At the r2SCAN level, ZnCu2O3 [Cmmm] shows a density of 6.458 g/cc, an average nearest-neighbor distance of 1.931 Å, a cell length a of 3.898 Å, a unit-cell parameter b of 10.90 Å, a c-axis lattice parameter of 2.911 Å and a mean distance between the zinc site and the 8 closest atoms of 2.329 Å.
According to HISS, MnGe4Se5 [I4, #79] (remark: not the ground state) has a net spin moment of 0.50 μB/atom.
According to HSE06, GaCuKF6 [C2, #5] has a net spin moment of 0.11 μB/atom.
According to optB88-vdW, chalcopyrite CdGeAs2 [I-42d] has a bulk modulus B_0 of 51 GPa. When it is measured, the bulk modulus is 69.7 GPa.
At the optB88-vdW level, Pt3Co [Pm-3m, #221] shows a net spin moment of 0.69 μB/atom. Experimentally, it has a saturation moment per atom of 0.7 μB.
According to PBEsol+U+D3(BJ), AgLaF4 [P4/mmm, #123] has an atomic volume of 15.3 Å^3/atom.
According to HSE06, SnCa3O5 [I4/mcm, #140] has a theoretical E_g (direct) of 2.782 eV.
According to PET-OMat-S (machine-learned potential), FeRhMnHf [F-43m, #216] has an atomic volume of 14.6 Å^3/atom.
According to PBEsol, InGaCa [P63/mmc, #194] has a formation energy of -0.45 eV per atom.
According to HSE06, SnHf3C4 [Pm, #6] has a theoretical band gap E_g of 0.00 eV.
At the PET-MAD-S 1.6 (machine-learned potential) level, Cu2O [Imma] (+1% biaxial strain in the (010) plane, other dimensions held) (remark: doubtful: it relaxed to a cell whose proportions differ from the given one's by over 8%) shows a ΔE vs. the undeformed cell of 0.982 meV/atom and a mean in-plane stress (negative in compression) of 1.275 GPa.
According to vdW-DF2, Ga4Fe3Ru [P4/mmm, #123] has a formation energy of 0.10 eV per atom.